| Crystal | Symmetry | Method | Result | experiment |
|---|---|---|---|---|
| Ag<sub>2</sub>PbWO<sub>6</sub> | R3 | DFT (r2SCAN) | volume 14.0 Å³/atom | - |
| CoTcO<sub>3</sub> | R3c | r2SCAN+U | density 6.41 g/cm³; energy above competing phases 14 meV/atom | - |
| NiIn<sub>2</sub>S<sub>4</sub> | P-3m1 | DFT (r2SCAN) | largest atomic moment 1.46 μB; magnetisation 0.00 T; lead of parallel spins over the best other order -5.5 meV per magnetic atom | - |
| Y<sub>2</sub>NiFeO<sub>6</sub> | P2<sub>1</sub>/c | r2SCAN+U | largest atomic moment 3.72 μB; magnetisation 0.64 T; size of the spin polarisation at Fermi level 100 % | - |
| NaSnN | P6<sub>3</sub>mc | r2SCAN+rVV10 | density 5.01 g/cm³; energy above competing phases -24 meV/atom; cohesive energy 3.36 eV/atom | - |
| Ag<sub>2</sub>SeCl<sub>6</sub> | R-3 | rev-vdW-DF2 | density 3.96 g/cm³; energy above competing phases 10 meV/atom | - |
| Th2S3-type Ti2O3 | Pnma | DFT-PBE | bulk modulus 234 GPa | bulk modulus = 258.3 GPa (powder, synchrotron X-ray diffraction under pressure) |
| vacancy-ordered double perovskite Rb2PdI6 | - | HSEsol | theoretical band gap 0.50 eV | - |
| AcIr<sub>2</sub>BeB | Fdd2 | DFT-PBE | formation energy -0.66 eV/atom | - |
| Na<sub>3</sub>(CO<sub>3</sub>)F | R32 | DD-r2SCANH | excess of the least direct gap over the band gap by DD-r2SCANH 0.00 eV | - |
| BiTeI | P3m1 | DFT (r2SCAN) | formation energy -0.42 eV/atom | formation enthalpy = -82.58 kJ/mol (298 K, EMF data of Aliev and Babanly 2008) |
| BaSr<sub>2</sub>Ta<sub>2</sub>O<sub>8</sub> | R-3m | hybrid DFT (HSE06) | volume 16.3 Å³/atom | - |